Simulation summary

Crystal; Space group; System; Theory; Result; lab value
ZnAlAsS; R3m; -; r2SCAN; "elastic shear modulus 40 GPa; modulus of elasticity 102 GPa"; -
CuCd₂AlSe₄; Cm; -; HSE06; computed energy gap 1.19 eV; -
antiperovskite Mn3RhN; Pm-3m; -; r2SCAN; bulk elastic modulus 158 GPa; -
Fe5Cr(PO4)6; C2/m; -; r2SCAN+U; "density 3.87 g/cm^3; decomposition energy (negative if stable) 4 meV per atom"; -
Li₂SrSiSe₄(1 1 0) surface; I4̄2m; -; r2SCAN; surface energy γ 0.46 J m-2; -
SrHfP₂; R3̄m; -; r2SCAN; average volume per atom 22.7 A^3/atom; -
Zn2TeSe; P-4m2; -; HSE06; "computed direct band gap 1.94 eV; computed band gap including spin-orbit coupling 1.69 eV"; ZnSe0.5Te0.5 (alloy, F-43m): band gap = 2.12 eV, band gap = 2.3 eV
CuNbO3F; P-1; -; r2SCAN+U; "energy gain ΔE of the spin-spiral (SS) state vs. the lowest collinear state 0.0 meV per magnetic atom; deviation from collinearity of the nearest mutually rotated spins in the spin spiral 0.00 degrees; magnitude of the spin-spiral wave vector q 0 ° per nm"; -
TiNbIr₂; I4/mmm; double counting: fixed, bands: pbesol, kelvin: 600; PBEsol+DMFT at 600 K with a fixed double counting, paramagnetic; "energy gap from paramagnetic DMFT 0.0 eV; correlation-induced mass enhancement calculated with DMFT 1.14; electronic specific heat coefficient γ per formula unit from dynamical mean-field theory 12.2 mJ/(mol K²); DMFT persistent local moment 0.22 Bohr magnetons; instantaneous local moment from dynamical mean-field theory 1.715 Bohr magnetons"; -
Rb3Hg4Bi2; C2/m; -; PBEsol; bulk elastic modulus 18 GPa; -
Ba₂Sr₂Bi₂O; I4/mmm; -; r2SCAN+rVV10; "density 6.22 g/cm^3; decomposition energy (negative if stable) -49 meV per atom; crystal binding energy relative to isolated atoms 4.11 eV atom⁻¹"; -
half-Heusler YNiBi; F-43m; -; r2SCAN+rVV10; computed energy gap 0.30 eV; -
ZrCr2; Cmcm; (021) surface; r2SCAN; surface energy γ 1.93 J m-2; -
Ce8Gd2O19; P-4m2; -; r2SCAN+U; computed direct band gap 2.20 eV; -
Sm4Co3Ga16; P4/mmm; -; r2SCAN; average volume per atom 17.6 A^3/atom; volume = 17.81 Å³/atom (293 K, diffraction)
Ti₂NbC₃(2 0 3) surface; Pnma; -; r2SCAN; vacuum work function 3.91 eV; -